Benchmark for C4H12CuN10O2 (P21/c)

### Volume
| source | value | notes |
|---|---|---|
| r²SCAN+rVV10 | 8.75 Å³/atom | calculated |
| experiment | 9.33 Å³/atom | 294 K, diffraction |